Simulation summary

We ran OFR2 on Nb (Fddd) and found that its volume per atom is 18 A^3/atom. When Nb (Im-3m) is measured, the volume is 18.07 Å³/atom (diffraction).